Computed values

When MgB7 (Imma) is measured, the band gap is 1.9 eV (single crystal, UV-vis spectroscopy). When magnesium boride (MgB7) (C2/m) is calculated with r2SCAN+rVV10, the calculated widest DOS gap near the Fermi level EF is 1.684 eV and the calculated energy gap between occupied and unoccupied states is 1.684 eV.

When the (100) surface of UCu2Ge2 (I4/mmm) (4.0 Å film) is calculated with BEEF-vdW, the electronic density of states near the Fermi level (within about 0.2 eV) is 1.179 states/eV per atom, the near-EF spin polarization is 68.13 % and the max. atomic spin moment ms is 2.559 μB.

We ran GAM on the (11-20) surface of LaCrAs2 (R-3m) (6.0 Å film) and found that its electron work function is 3.48 eV.

When a (100)-oriented surface of platinum copper germanide (Pt2Cu5Ge) (Pbam) (film thickness 7.9 Å) is calculated with r²SCAN, the surface formation energy is 1.69 J m-2.

When an iron substitutional on copper (Fe(Cu)) in intermetallic Mg3Y2Cu (R-3m) (substituted fraction x = 1/4) is calculated with WC (remark: doubtful), the net μ_spin per cell is 2.041 μB.

When In2AlNAs2(100) (I-4m2) (film thickness 7.9 Å) is calculated with r²SCAN, the valence band maximum below the vacuum level is 4.81 eV.

When a neutral iridium vacancy (V(Ir)) in intermetallic Sc2IrPt (Cmmm) (32 atoms per supercell, pure elements as reference) is calculated with PBEsol, the E_form is 1.62 eV.

We ran HSE06 on a selenium substitutional on lead (Se(Pb)) in tetragonal perovskite PbTiO3 (substituted fraction x = 1/6) (remark: doubtful) and found that its calculated widest DOS gap near the Fermi level EF is 1.816 eV.

We ran r2SCAN+D3(BJ) on In5Ga3Te4Se4 (Cm) and found that its average interlayer spacing is 5.064 Å.

We ran SCAN+rVV10 on CrB-type VB(100) (Cmcm) (film thickness 4.5 Å) and found that its electronic density of states near the Fermi level (within about 0.2 eV) is 0.763 states/eV per atom.

When a bismuth substitutional on germanium (Bi(Ge)) in Sc4Ge2O (I4/mmm) (substituted fraction x = 1/10) is calculated with mBEEF (remark: doubtful: it includes the strain energy of another functional's geometry), the substitutional energy is 0.37 eV.

We ran PBEsol on Au4Cu3 (I4/mmm) and found that its electronic density of states near the Fermi level (within about 0.2 eV) is 0.300 states/eV per atom, its Hill shear modulus is 26.19 GPa, its polycrystalline Young's modulus (Hill) is 74.74 GPa, its C11 is 186.9 GPa, its C12 is 161.6 GPa and its C13 is 167.5 GPa.

We ran r2SCAN+D3(BJ)-ATM on ZrP2O6F2 (P-3m1) and found that its formation energy per atom is -2.97 eV atom⁻¹.

When neutral cobalt on the palladium site (Co(Pd)) in intermetallic TiCoPdGa (I-4m2) (32 atoms per supercell, pure elements as reference) is calculated with PBEsol, the E_form is 0.22 eV.

When the (010) surface of FeIr4Rh3 (C2/m) (5.4 Å film) is calculated with PBEsol, the surface formation energy is 3.17 J m-2.

When Ga3PAs2(110) (C2221) (film thickness 15.9 Å) is calculated with SCAN+rVV10, the E_vac − E_CBM is 3.98 eV.

When AgAu2VSe4 (P-42m) is calculated with rSCAN, the formation energy per atom is -0.31 eV atom⁻¹.

Experiment gives undoped ZnTe (F-43m) a band gap of 2.26 eV. When a chlorine substitutional on tellurium (Cl(Te)) in zinc telluride (ZnTe) (F-43m) (dopant: Cl, 6.25%) is calculated with r²SCAN, the calculated widest DOS gap near the Fermi level EF is 1.571 eV and the calculated energy gap between occupied and unoccupied states is 0.000 eV.

When the (010) surface of V3B4 (Immm) (6.0 Å film) is calculated with PBEsol+DMFT, the calculated Eg is 0.00 eV.

When copper silver zinc bromide (CuAgZnBr4) (P222) is calculated with BLYP, the average volume per atom is 30.0 Å³ per atom.

When Co3NiSiGe (Pmn21) is calculated with PBEsol, the magnetization M is 0.26 μ_B/atom.

We ran HSE06 on zirconium platinum antimonide (ZrPt5Sb) (P4/mmm) and found that its electronic density of states near the Fermi level (within about 0.4 eV) is 0.354 states/eV per atom.

When a neutral nickel vacancy (V(Ni)) in intermetallic Ti2NiAl (P4/mmm) (32-atom supercell) is calculated with PBEsol+DMFT, the largest persistent d-electron local moment in the paramagnet is 0.276 μB and the largest instantaneous d-shell magnetic moment is 1.677 μB.

When intermetallic TaMo6(0001) (R-3m) (film thickness 12.7 Å) is calculated with r²SCAN, the electronic density of states near the Fermi level (within about 0.2 eV) is 0.894 states/eV per atom.

When intermetallic Ag2CuAl4(010) (Imm2) (film thickness 9.6 Å) is calculated with mBEEF (remark: doubtful: the cell's symmetry or starting geometry may have kept it from a lower structure), the electron work function is 4.47 eV.

When intermetallic Ru2Co2CuAl5(110) (P4/mmm) (film thickness 4.2 Å) is calculated with PBEsol, the electron work function is 4.81 eV.

When intermetallic Zr6MnSnPb (P-6) is calculated with PBEsol+DMFT, the largest persistent d-electron local moment in the paramagnet is 0.442 μB, the largest instantaneous d-shell magnetic moment is 2.056 μB and the quasiparticle mass enhancement factor m*/mb is 1.089.

We ran LDA on Ge2ZrF8 (C2/m) (remark: doubtful) and found that its hole eff. mass (directional harmonic avg.) is 1.605 m_0.

When CsRbAg6TeS3 (Cm) is calculated with MACE-MPA-0 (machine-learned potential), the bulk elastic modulus is 13 GPa.

We ran HISS on a neutral Ir vacancy (site 3 of 4) in Ti2Ir9Ni (P4/mmm) (48-atom cell) and found that its electronic density of states near the Fermi level (within about 0.4 eV) is 0.572 states/eV per atom.

We ran r2SCAN+rVV10 on a hafnium substitutional on molybdenum (Hf(Mo)) in tantalum tungsten molybdenum selenide (TaWMo2Se8) (P-6m2) (substituted fraction x = 1/6) and found that its substitutional energy is -0.88 eV.

We ran PBEsol on the (001) surface of AuCuIn (I4/mmm) (20.4 Å film) and found that its electron work function is 4.34 eV.